r²SCAN gives tetragonal TiMoVO6 (100) (P4_2nm, no. 102) (t_film = 7.0 Å) an ionization energy of 5.9 eV.

N12 gives neutral C_N (site 2 of 3) in orthorhombic Hf2Zr4CN5 (Pmmm, no. 47) (48-site supercell) a N(E) within ~0.4 eV of EF of 0.307 states/eV per atom.

r²SCAN predicts that a neutral Al-on-Ti antisite (next to 3 Al, 3 Ni, 5 Ru and 3 Ti) in Ti2Ru2NiAl (P3m1) (36-atom cell, from the pure elements) has a defect formation energy of -0.4 eV.

r²SCAN predicts that monoclinic GdH2O2Cl (P2_1/m, no. 11) has a maximum site-projected spin moment of 6.946 μ_B.

r²SCAN+D3(BJ)-ATM gives neutral V_Se (site 3 of 7) in monoclinic TaSn3SSe7 (Pm, no. 6) (24-atom simulation cell, with respect to the elemental phases) a defect formation energy of 1.8 eV.

HISS predicts that monoclinic Pb6Se5Te (010) (C2/m, no. 12) (t_film = 19.6 Å) has an ionization energy of 4.9 eV.

DFT-LDA predicts that neutral V_O (2-fold site) in trigonal CsFeS2O8 (P-3, no. 147) (36-site supercell) (remark: not the ground state) has a total magnetization of the cell of 15 μ_B and a maximum site-projected spin moment of 4.136 μ_B.

r²SCAN gives tetragonal CrPt (P4/mmm, no. 123) (remark: not the ground state) a N(E) within ~0.2 eV of EF of 1.001 states/eV per atom, an average Fermi velocity of 4.301 10⁵ m/s, a spin polarisation of the electronic states near the Fermi level of 53.38 % and a maximum site-projected spin moment of 2.515 μ_B. When CrPt (CuAuI type, P4/mmm) is measured, the ordered moment is 2.24 μB (for Cr, 300 K, atomically ordered).

HSE predicts that rhombohedral Rb2CdSnCl6 (R-3, no. 148) has a calculated largest eigenvalue gap in the neighborhood of the Fermi level of 2.976 eV and a calculated ε(lowest unoccupied) − ε(highest occupied) of 2.976 eV.

r²SCAN gives cubic TiAuZn2 (110) (F-43m, no. 216) (t_film = 11.0 Å) a mean nearest-neighbor separation of 2.629 angstrom, a slab thickness between the outermost nuclei of 9.822 angstrom and a minimum atomic pair distance r_min of 2.613 angstrom.

r²SCAN+rVV10 gives rhombohedral Al4Zr2C5 (R-3m, no. 166) a N(E) within ~0.4 eV of EF of 0.152 states/eV per atom.

r²SCAN predicts that monoclinic Pb3Cu2In2 (P2/m, no. 10) has a N(E) within ~0.4 eV of EF of 0.381 states/eV per atom.

GGA-PBEsol gives a neutral Si vacancy in YPd5Si (P4/mmm) (28-atom cell) a N(E) within ~0.4 eV of EF of 0.445 states/eV per atom.

HSE predicts that Se_Te in monoclinic In4TeS3 (Pm, no. 6) (1 of 4 replaced) (remark: doubtful: it includes the strain energy of another functional's geometry) has a substitution energy E_sub of -0.6 eV.

r²SCAN predicts that neutral B_i in rhombohedral SrPtAl2 (R-3m, no. 166) (32-site supercell) has a N(E) within ~0.4 eV of EF of 0.413 states/eV per atom.

HSE predicts that a neutral Cr-on-W antisite (14-fold site) in W8Cr (I4/mmm) (27-atom cell, W-rich) (remark: doubtful: it includes the strain energy of another functional's geometry) has a defect formation energy of 0.1 eV.

HSE predicts that tetragonal NaAlSe2 (I-42d, no. 122) has a V/N of 26 Å^3/atom. When NaAlSe2 (C2/c) is measured, the volume is 24.88 Å³/atom (diffraction).

r²SCAN predicts that Au4Li2Pd (Immm) has a N(E) within ~0.4 eV of EF of 0.285 states/eV per atom, a Hill shear modulus of 31.61 GPa, an E_VRH of 86.35 GPa, an energy of mixing ΔE_mix (reference states: Au4Li3 and Au4Pd3, both in space group Immm) of -21.84 meV/atom, a νH of 0.366 and an aggregate compressional wave velocity VP of 3.329 km/s.

r²SCAN+SOC gives the (110) surface of W5As4 (I4/m) (6.8 Å film) a N(E) within ~0.2 eV of EF of 0.625 states/eV per atom.

SG4 gives hexagonal BaPt2Au3 (P6/mmm, no. 191) a calculated Eg of 0.0 eV.

GGA-PBEsol gives rhombohedral Mg2Zn3SSe4 (11-20) (R3m, no. 160) (t_film = 8.0 Å) an ionization energy of 5.9 eV.

r²SCAN+D3(BJ)-ATM+SOC predicts that Au substituting for Pd in RhPd3As8 (R-3) (1 in 6) has a N(E) within ~0.4 eV of EF of 0.259 states/eV per atom.

HSE predicts that orthorhombic BaSrSnO4 (Cmc2_1, no. 36) (remark: doubtful: it includes the strain energy of another functional's geometry) has an energy of mixing ΔE_mix (reference states: Sr2SnO4 and Ba2SnO4, both in space group Cmce) of 15.15 meV/atom.

DFT-LDA predicts that tetragonal W8Ru (110) (I4/mmm, no. 139) (t_film = 13.3 Å) has a N(E) within ~0.2 eV of EF of 0.927 states/eV per atom.

GGA-PBEsol gives hexagonal LaHfAu2Ga2 (P-6m2, no. 187) a bulk modulus B0 of 108 GPa.

r²SCAN gives monoclinic Ca2Hf3O8 (110) (C2/m, no. 12) (t_film = 16.4 Å) a mean nearest-neighbor separation of 2.061 angstrom, a slab thickness between the outermost nuclei of 15.14 angstrom and a minimum atomic pair distance r_min of 1.863 angstrom.

GGA-PBEsol predicts that rhombohedral TaMo7 (R-3m, no. 166) (remark: without LO-TO splitting) has a highest optical phonon frequency at Γ of 234 cm^-1.

r²SCAN predicts that rhombohedral YAg (R-3m, no. 166) has an a of 5.124 angstrom, a length of lattice vector c of 6.285 angstrom, a theoretical density of 6.859 g/cc, a mean nearest-neighbor separation of 3.138 angstrom and an average distance between Ag and its 8 nearest neighbours of 3.139 angstrom.

r²SCAN predicts that neutral As_i in monoclinic Al6P4AsSb (Pm, no. 6) (48-site supercell) has a maximum displacement of a host atom from its unrelaxed position of 1.142 angstrom.

r²SCAN predicts that Pb_Ge in hexagonal La10Ge3As3 (P-62m, no. 189) (1 of 6 replaced) has a substitution energy E_sub of 0.4 eV.

GGA-PBEsol predicts that orthorhombic CoNi3 (100) (Imm2, no. 44) (t_film = 4.9 Å) has a work function φ of 4.6 eV.

r²SCAN gives a neutral Zr vacancy in ZrPt6Cu (P4/mmm) (32-atom cell) a N(E) within ~0.4 eV of EF of 0.825 states/eV per atom.